First-principles data

## CaBi6O4(PO4)4 in P-1, No. 2
hybrid DFT (HSE06) results
calculated minimum direct energy gap: 4.98 eV
bandgap calculated with spin–orbit coupling (SOC): 4.40 eV
calculated Eg^dir (with SOC): 4.46 eV

## Zn2Al2S5 in P21, No. 4
DFT (r2SCAN) results
calculated minimum direct energy gap: 3.71 eV

## Rb3MnSc2Se6 in C2/m, No. 12
r2SCAN+rVV10 results
calculated minimum direct energy gap: 0.44 eV

## Fr2AmF6 in P-3m1
DFT (r2SCAN) results
calculated minimum direct energy gap: 1.31 eV
bandgap calculated with spin–orbit coupling (SOC): 1.24 eV

## C7H4O3S in P21/c
hybrid DFT (HSE06) results
calculated minimum direct energy gap: 4.24 eV
bandgap calculated with spin–orbit coupling (SOC): 4.24 eV

## Rb2K2OsO4 in C2/m
DFT (r2SCAN) results
calculated minimum direct energy gap: 0.94 eV
bandgap calculated with spin–orbit coupling (SOC): 0.80 eV

## Sr5Bi2OS in P4/mmm, No. 123
hybrid DFT (HSE06) results
calculated minimum direct energy gap: 1.47 eV
bandgap calculated with spin–orbit coupling (SOC): 0.90 eV
calculated Eg^dir (with SOC): 0.90 eV

## PdSnSe4 in C2/m, No. 12
hybrid DFT (HSE06) results
calculated minimum direct energy gap: 0.91 eV
bandgap calculated with spin–orbit coupling (SOC): 0.32 eV
calculated Eg^dir (with SOC): 0.84 eV

## KFe4HC13O13 in Cc
r2SCAN+rVV10 results
calculated minimum direct energy gap: 1.76 eV

## Na5Ca2Fe3(PO4)6 in P1, No. 1
r2SCAN+U results
calculated minimum direct energy gap: 2.67 eV

## KFeHBP2O9 in P-1
hybrid DFT (HSE06) results
calculated minimum direct energy gap: 4.19 eV

## FrKTl2Cl8 in I-4
hybrid DFT (HSE06) results
calculated minimum direct energy gap: 3.77 eV
bandgap calculated with spin–orbit coupling (SOC): 3.70 eV
calculated Eg^dir (with SOC): 3.70 eV

## BiRu2O6 in P-31m, No. 162
hybrid DFT (HSE06) results
calculated minimum direct energy gap: 0.69 eV

## RbHgFe2Cl8 in C2/m, No. 12
hybrid DFT (HSE06) results
calculated minimum direct energy gap: 1.39 eV
bandgap calculated with spin–orbit coupling (SOC): 0.89 eV

## perovskite holmium scandate
hybrid DFT (HSE06) results
remark: 4f levels left out
calculated minimum direct energy gap: 6.40 eV
lab value: HoScO3 (Pnma): band gap = 5.95 eV (film, ellipsometry)

## Tl3TbBi2Te6 in C2/m, No. 12
hybrid DFT (HSE06) results
remark: 4f levels left out
calculated minimum direct energy gap: 1.41 eV